Computed values

In2Cu2Hf2Se5S in Pm, -3% uniaxial strain along [100] / hybrid DFT (HSE06) (remark: doubtful: the step to a band edge, which was taken from another method's bands, may not hold here) / calculated Eg 0.92 eV
LuSbO4 in I41/amd, on the lattice of LuVO4 / hybrid DFT (HSE06) / stiffness matrix element C44 52.05 GPa / Hill-averaged Poisson ratio 0.380 / aggregate compressional wave velocity VP 6.104 km/s / transverse acoustic velocity vT in polycrystalline form 2.686 km/s / θD from elastic constants 385.0 K
1T-titanium diselenide, at 0.5 GPa / r2SCAN+D3(BJ) / cell volume per atom 21.5 Å^3/atom; vs experimental value: TiSe2 (P-3m1) at ambient pressure: volume 21.60 Å³/atom (diffraction)
C2H4P4 in Cc / r2SCAN+D3(BJ) / effective mass of electrons 1.47 mₑ
CaNi2GeSi in P4/nmm / DFT-PBEsol / K0 116 GPa
Ag2ZnBr2I2 in P1 / GFN1-xTB (tight binding) / effective mass of electrons 0.53 mₑ
TaMoW6 in Cmmm / hybrid DFT (HSE06) / GH 153.4 GPa / modulus of elasticity (Hill average) 394.8 GPa / Hill-averaged Poisson ratio 0.287 / aggregate compressional wave velocity VP 5.351 km/s / transverse acoustic velocity vT in polycrystalline form 2.925 km/s / θD from elastic constants 385.6 K
U3ReO12 in Im-3m, +2.25% biaxial strain in the (110) plane / PET-OMat-S (machine-learned potential) / cell volume per atom 17.5 Å^3/atom